Simulation summary

Fe5 O12 Tb3 (Ia-3d) by rev-vdW-DF2 -> elastic stiffness c33 251 GPa, elastic stiffness c44 68.1 GPa, elastic stiffness c66 68.1 GPa
Si3 Ti5 (P63/mcm) by SCAN -> elastic stiffness c33 285 GPa, elastic stiffness c44 98.2 GPa, elastic stiffness c66 90.3 GPa; vs measured: C33 = 268 GPa (hexagonal Si3 Ti5, 298 K), C44 = 93 GPa (hexagonal Si3 Ti5, 298 K), C66 = 89.3 GPa (single crystal, rectangular parallelepiped resonance)
rock-salt HfC (Fm-3m) by PBE -> elastic stiffness c33 499 GPa, elastic stiffness c44 171 GPa, elastic stiffness c66 171 GPa; vs measured: C44 = 180 GPa (B1 NaCl, 298 K)
TbN (Fm-3m) by B3LYP -> elastic stiffness c33 315 GPa, elastic stiffness c44 128 GPa, elastic stiffness c66 128 GPa
GaSb-I by RPBE -> elastic stiffness c33 67.0 GPa, elastic stiffness c44 35.0 GPa, elastic stiffness c66 35.0 GPa; vs measured: C44 = 43.22 GPa (cubic)
C54 TiSi2 by LAK -> elastic stiffness c33 439 GPa, elastic stiffness c44 78.0 GPa, elastic stiffness c66 123 GPa
chalcopyrite ZnSiP2 (I-42d) by r²SCANh -> elastic stiffness c33 150 GPa, elastic stiffness c44 78.3 GPa, elastic stiffness c66 75.8 GPa
CuH (P63mc) by BEEF-vdW -> elastic stiffness c33 131 GPa, elastic stiffness c44 30.5 GPa, elastic stiffness c66 29.6 GPa
strontiofluorite (SrF2) by OFR2 -> elastic stiffness c33 132 GPa, elastic stiffness c44 39.0 GPa, elastic stiffness c66 39.0 GPa; vs measured: C44 = 31 GPa (single crystal)
antifluorite Be2C by rVV10 -> elastic stiffness c33 566 GPa, elastic stiffness c44 198 GPa, elastic stiffness c66 198 GPa
hcp Tb (P63/mmc) by rVV10 -> elastic stiffness c33 85.7 GPa, elastic stiffness c44 22.1 GPa, elastic stiffness c66 24.3 GPa; vs measured: C33 = 74.39 GPa (α, close-packed hexagonal, single crystal, 300 K), C44 = 21.8 GPa (single crystal)
dolomite CaMg(CO3)2 by PBE -> elastic stiffness c33 105 GPa, elastic stiffness c44 36.6 GPa, elastic stiffness c66 62.0 GPa; vs measured: C33 = 115 GPa (Brillouin scattering), C44 = 39.8 GPa (ultrasonic)
monoclinic CsH2PO4 (P21/m) by MS2 -> elastic stiffness c33 33.7 GPa, elastic stiffness c44 10.9 GPa, elastic stiffness c66 6.2 GPa
B4 Mn1 (P21/c) by r²SCAN+D3 -> elastic stiffness c33 547 GPa, elastic stiffness c44 261 GPa, elastic stiffness c66 251 GPa
Ca1 O5 Si1 Ti1 (C2/c) by HSE06 -> elastic stiffness c33 262 GPa, elastic stiffness c44 58.7 GPa, elastic stiffness c66 77.2 GPa
C1 Re2 (P63/mmc) by HSEsol -> elastic stiffness c33 1103 GPa, elastic stiffness c44 303 GPa, elastic stiffness c66 296 GPa
hauerite (MnS2) (Pa-3) by AM05 -> elastic stiffness c33 383 GPa, elastic stiffness c44 77.4 GPa, elastic stiffness c66 77.4 GPa
Bi5 Cs1 Ti3 (P6/mmm) by revPBE+D3 -> elastic stiffness c33 34.5 GPa, elastic stiffness c44 15.9 GPa, elastic stiffness c66 28.1 GPa
Ni3Si (Pm-3m) by revPBE+D3 -> elastic stiffness c33 358 GPa, elastic stiffness c44 164 GPa, elastic stiffness c66 164 GPa
RbCaF3 (Pm-3m) by revTPSS -> elastic stiffness c33 106 GPa, elastic stiffness c44 19.8 GPa, elastic stiffness c66 19.8 GPa
zinc-blende GaAs by HSE06 -> elastic stiffness c33 117 GPa, elastic stiffness c44 60.2 GPa, elastic stiffness c66 60.2 GPa; vs measured: C44 = 59.44 GPa (zincblende, single crystal, 298 K, adiabatic)
half-Heusler TiCoSb (F-43m) by LAK -> elastic stiffness c33 278 GPa, elastic stiffness c44 77.8 GPa, elastic stiffness c66 77.8 GPa
wurtzite ZnS (P63mc) by r²SCAN+D3 -> elastic stiffness c33 156 GPa, elastic stiffness c44 29.5 GPa, elastic stiffness c66 34.4 GPa; vs measured: C33 = 140.8 GPa, C44 = 28.6 GPa, C66 = 32.4 GPa
K2Zn(CN)4 (Fd-3m) by PBE+D3 -> elastic stiffness c33 25.2 GPa, elastic stiffness c44 3.1 GPa, elastic stiffness c66 3.1 GPa